DFT results

At the PET-OMat-S+D3(BJ) (machine-learned potential) level, AlCuCOCl<sub>4</sub> (P-1) (-0.5% uniaxial deformation along [100]) shows a volume of 22.8 Å³ per atom. In experiments on unstrained AlCuCOCl4 (P-1), the volume is 24.41 Å³/atom (298 K, diffraction).

At the r2SCAN+D3(BJ) level, Zn<sub>3</sub>CdS<sub>3</sub>Se (Pmm2) shows a volume of 21.4 Å³ per atom.

At the r2SCAN+SOC level, Ga<sub>2</sub>Ag<sub>2</sub>LaSr (P-3m1) shows a volume of 25.1 Å³ per atom.

According to DFT (LDA), TiSn<sub>2</sub>S<sub>3</sub>Se<sub>3</sub> (P3m1) (under an applied pressure of 2 GPa) has a volume of 20.6 Å³ per atom.

According to DFT-PBEsol, HfBaAs<sub>2</sub>O<sub>8</sub> (C2/m) (under an applied pressure of 4 GPa) has a volume of 14.5 Å³ per atom.

At the r2SCAN+rVV10 level, SnTi<sub>4</sub>AgC<sub>2</sub> (P-6m2) shows a volume of 14.4 Å³ per atom.

At the DFT-PBEsol level, Ti<sub>2</sub>CaSrO<sub>6</sub> (R3) shows a volume of 12.4 Å³ per atom.

According to SG4, beta-PbO2 (P42/mnm) (+1.5% biaxial strain in the (110) plane) has a volume of 14.6 Å³ per atom. Measurements on unstrained PbO2 (P42/mnm) find a volume of 13.87 Å³/atom (diffraction).

At the r2SCAN+SOC level, Cd4HgZnS6 (P3m1) shows a volume of 24.5 Å³ per atom.

According to PET-OMat-S (machine-learned potential), Cs3RbTe2 (P-4m2) (+0.75% biaxial strain in the (001) plane) has a volume of 59.6 Å³ per atom.

At the DFT (LDA) level, ordered Sn<sub>0.75</sub>Ge<sub>0.25</sub>Se<sub>2</sub> (P2/m) shows a volume of 23.8 Å³ per atom.

At the DFT-PBEsol level, Fr2Rb4I5Br (C2/m) shows a volume of 50.2 Å³ per atom.

According to MACE-MPA-0 (machine-learned potential), CuW<sub>2</sub>Ta<sub>2</sub> (I4/mmm) has a volume of 16.3 Å³ per atom.

According to DFT-HSE06, HfTiRh2As2 (P-4m2) has a volume of 17.4 Å³ per atom.

According to r2SCAN+D3(BJ), Ti<sub>4</sub>N<sub>3</sub> (Cmmm) has a volume of 10.6 Å³ per atom.

According to MACE-MPA-0 (machine-learned potential), LaCaBa<sub>10</sub> (I4/mmm) ((100) biaxial strain, ε = -1%) has a volume of 56.8 Å³ per atom.

According to PET-OMat-S (machine-learned potential), InGa2AlN2As2 (Pm) (at 6 GPa) has a volume of 16.9 Å³ per atom.

According to DFT-PBEsol, HfSn<sub>2</sub>O<sub>4</sub> (P4<sub>2</sub>/mbc) has a volume of 17.0 Å³ per atom.

At the r2SCAN+SOC level, HfSi (F-43m) shows a volume of 27.6 Å³ per atom. In experiments on HfSi (Pnma), the volume is 16.97 Å³/atom (diffraction).

At the r2SCAN50 level, LaCsS<sub>2</sub> (R-3m) shows a volume of 32.5 Å³ per atom.

At the DFT-PBEsol level, TiSb2 (I4/mmm) shows a volume of 20.7 Å³ per atom. In the lab, TiSb2 (I4/mcm) shows a volume of 21.51 Å³/atom (293 K, diffraction).

According to DFT-PBEsol, Pb<sub>2</sub>FrF<sub>5</sub> (I4/mmm) has a volume of 19.8 Å³ per atom.

According to DFT-r2SCAN, NbTi3Si2Ge2 (Pmmm) has a volume of 15.6 Å³ per atom.

At the DFT-r2SCAN level, Ag<sub>2</sub>CaBaAs<sub>2</sub> (P-3m1) ((11-20) biaxial strain, ε = -2%) shows a volume of 24.2 Å³ per atom.

At the DFT-r2SCAN level, Al<sub>5</sub>N<sub>2</sub>P<sub>2</sub>As (Imm2) shows a volume of 16.1 Å³ per atom.

According to DFT-PBEsol, In<sub>3</sub>ZnAsSe<sub>4</sub> (P1) has a volume of 27.1 Å³ per atom.

At the DFT-r2SCAN level, orthorhombic tridymite (SiO2) (C2221) shows a volume of 14.9 Å³ per atom. Experimentally, it has a volume of 15.08 Å³/atom (diffraction).

According to DFT-PBEsol, SrBaICl<sub>3</sub> (R3m) has a volume of 33.8 Å³ per atom.

According to DFT-HSE06, Ni<sub>3</sub>PtO<sub>6</sub> (R3) has a volume of 9.7 Å³ per atom.

According to PET-OMat-S+D3(BJ) (machine-learned potential), Al<sub>3</sub>CuP<sub>2</sub>Se<sub>2</sub> (P-4m2) ((001) biaxial strain, ε = +2%) has a volume of 21.1 Å³ per atom.

According to PET-OMAD-S+D3(BJ) (machine-learned potential), SrSb<sub>2</sub>SnO<sub>6</sub> (R3) (+3% uniaxial deformation along [0001]) (remark: doubtful: it relaxed to a cell whose proportions differ from the given one's by over 8%) has a volume of 15.1 Å³ per atom.

At the r2SCAN+D3(BJ) level, SnHfSe<sub>3</sub>S (Cm) shows a volume of 25.3 Å³ per atom.